Q: What does optB88-vdW give for ordered Ge0.2Si0.8C (space group P3m1, no. 156) (remark: doubtful: it includes the strain energy of another functional's geometry)?
A: The formation energy is -0.2 eV per atom.

Q: What does PBEsol give for GaB12C2 (space group R-3m, no. 166) (-1.2% uniaxial strain along [0001]) (remark: doubtful: the average over energy may be far from the value at the Fermi level itself, and can even change the other way)?
A: The DOS within ~0.4 eV of E_F is 0.125 states/eV per atom.

Task: estimate the PBEsol result for ZrTi2PtSi4 (space group Pm, no. 6) (-0.5% biaxial strain in the (001) plane).
Answer: maximum first-shell Pt–neighbour separation r_max 2.892 Å and strain component in the direction normal to (001) 1.037 %

Experimentally, YMnO3 (hexagonal, P63cm) has a saturation moment per atom of 0.04 μB (in a saturating field, average per Mn over oxygen-deficient strained film on Al2O3 with coexisting ferromagnetic and antiferromagnetic regions, SQUID magnetometry).
Task: estimate the PBE result for paraelectric hexagonal YMnO3 (space group P63/mmc) (-1% biaxial strain in the (10-10) plane).
Answer: net magnetization 0.8 μB/atom

Q: What does PBE+D3(BJ) give for Zn2PBr (space group R3m, no. 160) (remark: without LO-TO splitting)?
A: The maximum zone-center phonon frequency (no LO-TO splitting) is 353 cm-1.

Q: What does PBE0@PBE give for LiGaF4 (space group R-3m, no. 166)?
A: The theoretical E_g is 7.2 eV.

Task: estimate the PBEsol result for Sc2LuAlO6 (space group P-6m2, no. 187).
Answer: formation energy -3.3 eV per atom

Task: estimate the SevenNet-l3i5 (machine-learned potential) result for PtRhCu2 (space group R3m, no. 160).
Answer: polycrystalline shear modulus in the Voigt-Reuss-Hill approximation 60.64 GPa, aggregate Young's modulus Y (VRH) 164.8 GPa, C11 316.5 GPa, C12 170.6 GPa, C13 124.2 GPa and C33 291.2 GPa

Q: What does PBE give for Y3Cr6Co7C2 (space group P6/mmm, no. 191)?
A: The mean atomic volume is 13 Å³/atom.

Task: estimate the PBEsol result for GaAlN2 (space group P3m1) (-1.5% uniaxial strain along [1-100], other dimensions held).
Answer: theoretical minimum direct band gap 2.864 eV

In the lab, AlN (P63mc) shows a volume of 10.43 Å³/atom (diffraction).
Q: What does SevenNet-l3i5+D3(BJ) (machine-learned potential) give for AlN?
A: The mean atomic volume is 10 Å³/atom.

Q: What does PBE+U give for CuFe3O2F6 (space group P21/c)?
A: The net magnetization is 0.0 μB/atom.

Task: estimate the PET-MAD-S 1.6 (machine-learned potential) result for a sheet of MoSeTe.
Answer: mean 2D Young's modulus 91.10 N/m

Q: What does PET-OMat-S (machine-learned potential) give for ScGaO3 (space group C2/m, no. 12) (-1.2% biaxial strain in the (010) plane)?
A: The mean atomic volume is 12 Å³/atom.

Task: estimate the PET-OMat-S+D3(BJ) (machine-learned potential) result for Sn2Pt2S7Se (space group P3m1, no. 156).
Answer: formation energy -0.5 eV per atom

Experimentally, Si0.5Ge0.5 (diamond-type random alloy, Fd-3m) has a highest zone-centre phonon of 490 cm⁻¹ (film, 300 K, Raman scattering).
Task: estimate the GFN1-xTB (tight binding) result for ordered Si0.5Ge0.5 (space group P3m1, no. 156) (remark: without LO-TO splitting).
Answer: maximum zone-center phonon frequency (no LO-TO splitting) 433 cm-1